DFT results

With PET-MAD-S 1.6 (machine-learned potential), we obtain for Mg5Pd (space group P-62m) a volume per atom of 20 A^3/atom. Calculations on TlAlPAs (space group R3m) with DFT (PBEsol) yield a G_VRH of 31.71 GPa, an E_VRH of 81.43 GPa, a single-crystal elastic constant C11 of 113.0 GPa, a single-crystal elastic constant C12 of 42.46 GPa, a single-crystal elastic constant C13 of 34.04 GPa and a single-crystal elastic constant C33 of 118.7 GPa. With DFT (r2SCAN), we obtain for monoclinic AlGa3O6 (space group Cm) a K0 of 187 GPa. With DFT (PBEsol), we obtain for MoAu8 (space group I4/mmm) a transverse sound velocity vt of the polycrystalline aggregate of 1.072 km/s and a ΘD (elastic) of 141.5 K. With MN12-L, we obtain for Al2NP (space group Pmc21) (-3% biaxial strain in the (010) plane, other dimensions held) a theoretical Eg^dir of 1.393 eV. Calculations on tetragonal Pb2VO4 (space group I4/mmm) with PBEsol+SOC yield a theoretical energy gap of 0.0 eV. With hybrid DFT (HSE06), we obtain for orthorhombic SrMg2BiSb (space group Cmcm) a volume per atom of 30 A^3/atom. With DFT (PBEsol), we obtain for monoclinic In2Ge2ScGaTe6 (space group C2) a density of states within about 0.4 eV of the Fermi energy of 0.333 states/eV per atom and a maximum zone-centre vibrational frequency of the computational cell of 195.2 1/cm. Calculations on LuMgTi4Co6 (space group I4/mmm) with DFT (r2SCAN) (remark: doubtful) yield a formation energy of -0.3 eV/atom. With HSE12s, we obtain for orthorhombic Bi2GeO5 (space group Cmc2_1) ((100) plane strained biaxially by +0.75%) a theoretical energy gap of 3.9 eV. When Bi2GeO5 (orthorhombic, Cmc21) is measured, the optical gap is 3.35 eV (powder, nanostructure, from absorption edge near 370 nm, nanosheet microflowers, UV-vis diffuse reflectance). With DFT (r2SCAN), we obtain for Cu3Au-type Mn3Pt a magnetic moment per atom of 3.1 μB per atom. Calculations on tetragonal CsGaTe2 (space group P4_2/m) with DFT (LDA) (remark: without LO-TO splitting) yield an ω_max(Γ) of 248 1/cm. With HSE06+D3, we obtain for rhombohedral CaMgAsCl (space group R-3m) a unit-cell edge length a of 4.282 Å, a unit-cell parameter c of 37.47 Å, a density of 2.927 g/cm³ and an average distance from each atom to its closest neighbor of 2.693 Å. With PET-MAD-S 1.6 (machine-learned potential), we obtain for orthorhombic In5Sb3Te3 (space group Pmm2) a G_VRH of 14.59 GPa, an E_VRH of 37.30 GPa, a νH of 0.278, an aggregate compressional wave velocity VP of 2.943 km/s, a transverse sound velocity vt of the polycrystalline aggregate of 1.632 km/s and a ΘD (elastic) of 163.3 K. Calculations on cubic perovskite CsCaBr3 (space group Pm-3m) (-0.5% uniaxial strain along [001]) with DFT (PBEsol) yield a softest optical mode frequency at q = 0 (negative if unstable) of 29.33 1/cm. With DFT (r2SCAN), we obtain for orthorhombic In3AlAs3Sb (space group Pmm2) a formation energy of -0.4 eV/atom. With DFT (r2SCAN), we obtain for hexagonal NaBeSb (space group P-6m2) a formation energy of -0.3 eV/atom. With r2SCAN+rVV10, we obtain for trigonal SnMoS2Se2 (space group P3m1) a volume per atom of 22 A^3/atom. Calculations on tetragonal LaFeGe3 (space group I4mm) with hybrid DFT (HSE06) yield a volume per atom of 19 A^3/atom. Measurements on it find a volume of 19.01 Å³/atom (295 K, diffraction). Calculations on RbCa2TaO5 (space group Immm) with DFT (r2SCAN) yield a softest optical mode frequency at q = 0 (negative if unstable) of 96.37 1/cm, an orientationally averaged electronic relative permittivity εr,∞ of 3.742 and a polarization-averaged long-wavelength refractive index of 1.934. Calculations on rhombohedral Ga7P6Sb (space group R3m) (using the In7P6Sb cell parameters) with HISS yield a theoretical energy gap of 0.0 eV. Calculations on orthorhombic TiNbMo (space group Imma) with SevenNet-0 (machine-learned potential) (remark: without LO-TO splitting) yield an ω_max(Γ) of 226 1/cm. With DFT (r2SCAN), we obtain for tetragonal IrAu3 (space group I4/mmm) (using the IrPt3 cell parameters) a phonon-limited in-plane resistivity ρab at 300 K of 9.945 uOhm cm, a phonon-limited resistivity along the c axis at 300 K of 13.36 uOhm cm, an electron-phonon coupling constant λ of 0.244 and a mean free path of electrons at 300 K of 10.77 nm. Calculations on hexagonal SrCaNBr (space group P6_3mc) (using the SrCaNI cell parameters) with DFT (PBEsol) (remark: without LO-TO splitting) yield an ω_max(Γ) of 429 1/cm.